DFT results

Formula & Symmetry & Case & Theory & Result & experimental value \\
\hline
Gd₈AgGa₇O₂₄ & P1̄ & - & r2SCAN & heat of formation -2.8 eV/atom & - \\
AgAlSiTe₄ & I4̄ & - & G₀W₀@r2SCAN (with r2SCAN's spin-orbit coupling added) & computed Eg^dir (G0W0+SOC) 2.46 eV; smallest vertical gap minus band gap by single-shot GW including spin-orbit effects 0.61 eV & - \\
TlBO2 & R-3 & - & r2SCAN & net magnetization 0.0 μ_B/atom & - \\
YHfRu₂ & P4/mmm & - & r2SCAN & bulk modulus K 158 GPa & - \\
Zn₂PI & I4̄2d & - & derived from HSE06, and from the study of doping limits (r2SCAN, against HSE06's band edges) & separation of the n-type and p-type Fermi-level pinning energies 1.39 eV & - \\
SiS₂ & C2/c & - & r2SCAN & volume per atom 28 Å³ per atom & SiS2 (I-42d): volume = 21.34 Å³/atom (diffraction) \\
Bi2Si3O9 & P63/m & - & a calculation of effective masses (r2SCAN on HSE06's structure, without spin-orbit coupling) & separation ΔE between the top valence band and the next lower band at the hole band edge 0.50 eV & - \\
CdAl₂SnAs₄ & I4̄ & Hᵢ center & r2SCAN+rVV10 & lattice volume expansion due to a single hydrogen interstitial 16.0 Å^3; change in total cell magnetisation on addition of one hydrogen atom 0.00 μ_B & - \\
Ta₂AlSi₂ & P4/mbm & - & r2SCAN & heat of formation -0.4 eV/atom & - \\
TaN2H2 & R3m & (0001) surface & r2SCAN+rVV10 & surface energy σ 0.2 J m⁻² & - \\
MgPd₅Au₆ & P3̄m1 & (0001) face, slab: large & RPBE & E_ads(H) from RPBE 0.05 eV; adsorption energy of CO calculated with the RPBE functional -0.83 eV; RPBE-calculated ΔE_ads(H) − ΔE_ads(CO) 0.88 eV & - \\
CsYTe₄ & P4/mcc & - & r2SCAN+rVV10 & volume per atom 36 Å³ per atom & - \\